Calculated properties

We ran DFT-PBEsol on MgIn2SeS3 [P1] and found that its mean atomic volume is 25.6 Å^3/atom.
We ran SevenNet-0 (machine-learned potential) on La4Ir4NiPd [C2/m] and found that its mean atomic volume is 22.1 Å^3/atom.
We ran DFT-PBEsol on Ba₂EuCaMg₂ [I4/mmm] (remark: not the ground state) and found that its mean atomic volume is 39.5 Å^3/atom.
When RuNiZn2 [P4/mmm] is calculated with DFT-HSE06, the mean atomic volume is 12.6 Å^3/atom.
When WZnAl₂ [I4̄m2] (pressurized to 15 GPa) is calculated with DFT-r2SCAN, the mean atomic volume is 13.4 Å^3/atom.
We ran DFT-HSE06 on ZrPd₂Au [I4/mmm] (pressurized to 5 GPa) and found that its mean atomic volume is 16.2 Å^3/atom.
When Ba3PtN [Pm-3m] is calculated with LAK, the mean atomic volume is 32.7 Å^3/atom.
We ran DFT (LDA) on CsPbCO₃F [P6̄m2] and found that its mean atomic volume is 16.7 Å^3/atom. When it is measured, the volume is 18.35 Å³/atom (293 K, diffraction).
We ran BEEF-vdW on Pb₂ZnO₂Br₂ [C2/m] and found that its mean atomic volume is 23.4 Å^3/atom.
When SrCa2LaNi [P4/mmm] is calculated with HISS, the mean atomic volume is 37.4 Å^3/atom.
When Au2CrO2 [P-3m1] (+1% biaxial strain in the (0001) plane) is calculated with r²SCAN+rVV10, the mean atomic volume is 13.1 Å^3/atom.
When TiNH [F4̄3m] is calculated with HSE12, the mean atomic volume is 8.3 Å^3/atom.